First-principles data

## A15 Fe in No. 223
DFT-r2SCAN results
ρ: 7.72 g/cm^3
energy above the convex hull of competing phases: 81 meV atom⁻¹
atomisation energy per atom: 4.58 eV atom⁻¹
total density of states (TDOS) at E_F: 0.85 per eV per atom
experiment: Fe (Im-3m): density 7800 kg/m³ (purified); Fe (α, Im-3m): cohesive energy 4.29 eV per atom

## Hf7Ni8Sn4Sb4 in No. 119
DFT-HSE06 results
computed band gap: 0.68 eV

## Rb4Bi2Hf2O9 in No. 166
DFT-r2SCAN results
cell volume per atom: 18.0 Å³ per atom

## La2NSe in No. 129, (001) face
DFT-r2SCAN results
electron work function: 1.27 eV

## Y2AgSi3 in P6/mmm, (20-21) surface
DFT-r2SCAN results
surface energy: 1.09 J m-2

## LiFeO2 in No. 62
r2SCAN+U results
bulk modulus K: 151 GPa
experiment: LiFeO2 (disordered rock salt, Fm-3m): bulk modulus 152.8 GPa (300 K, synchrotron powder XRD)

## Ir14Zn14B in No. 143
revTPSS results
ρ: 15.37 g/cm^3
total density of states (TDOS) at E_F: 0.40 per eV per atom

## TiAs2O7 in No. 14
DFT-r2SCAN results
E_f: -1.90 eV atom⁻¹

## PtIn in P63/mmc
DFT-r2SCAN results
net magnetization: 0.00 μB per atom

## Rh2CuTe in No. 225
r2SCAN+rVV10 results
ρ: 11.08 g/cm^3
energy above the convex hull of competing phases: 148 meV atom⁻¹
atomisation energy per atom: 4.63 eV atom⁻¹
total density of states (TDOS) at E_F: 0.84 per eV per atom

## Ba2IrNbO6 in No. 186
DFT-HSE06 results
computed smallest valence-to-conduction band separation at the same k-point: 3.30 eV
computed SOC-corrected band gap: 3.05 eV
ρ: 8.02 g/cm^3
energy above the convex hull of competing phases: 9 meV atom⁻¹

## HfZrO4 in No. 119
DFT-r2SCAN results
bulk modulus K: 190 GPa

## CsSbSe2 in C2/c
DFT-r2SCAN results
cell volume per atom: 40.6 Å³ per atom
experiment: CsSbSe2 (P21/c): volume 35.65 Å³/atom (diffraction)

## Fe2TiSi in Fm-3m
DFT-HSE06 results
computed smallest valence-to-conduction band separation at the same k-point: 2.11 eV
experiment: Fe2TiSi (full Heusler L2_1, Fm-3m): band gap 0.4 eV (film, 300 K, optical absorption)

## BiGaSe3 in Ama2
DFT-r2SCAN results
ion-clamped dielectric constant (r²SCAN): 8.37

## Fe3Cd2B in P4132, (210) surface
DFT-r2SCAN results
surface energy: 1.09 J m-2

## Na2La2Mn2AlO10 in I4/mmm, face: (0 0 1)
a learned potential, on slabs that it relaxed and DFT didn't results
average surface energy of the equilibrium crystal shape from slabs relaxed with a machine-learned potential rather than DFT: 0.74 J m-2
relative area of the predominant {hkl} family on the equilibrium crystal shape (ECS), from MLIP-optimized slabs without DFT reoptimization: 54 %
flatness of the equilibrium crystal shape from slabs relaxed with a machine-learning potential rather than DFT: 2.28
equilibrium morphology elongation (slabs optimised with an ML potential, not with DFT): 1
equilibrium morphology sphericity (slabs optimised by ML potential, not by DFT): 0.81
A({001})/A_total in the Wulff construction (slabs relaxed by MLIP only, not DFT): 54 %

## Cu3HfTa3O12 in P2/c, (001) surface
DFT-r2SCAN results
surface energy: 1.15 J m-2

## Fe2Ga5N7 in No. 44
DFT-r2SCAN results
maximum on-site magnetic moment: 3.47 μB
magnetization: 0.00 T
E(lowest non-FM order) − E(FM): -296 meV per magnetic atom

## BiRhTi4Sn14O40 in P1
r2SCANh results
computed band gap: 1.62 eV

## CaLaInSnO6 in Pc, (11-2) surface
DFT-r2SCAN results
surface energy: 1.31 J m-2

## NaMg3Pt2Ga2 in No. 156
DFT-r2SCAN results
net magnetization: 0.00 μB per atom

## YbGe2As2 in R-3m
r2SCAN+D4 results
bulk modulus K: 56 GPa

## Ba2AlNbO6 in No. 186
DFT-r2SCAN results
cell volume per atom: 13.5 Å³ per atom